DFT results

## LaCoO3 (space group P21/m)
r2SCAN+U results
highest Γ-point phonon frequency without LO–TO splitting: 666 1/cm
measured: LaCoO3 (R-3c): highest zone-centre phonon = 677 cm⁻¹ (Raman)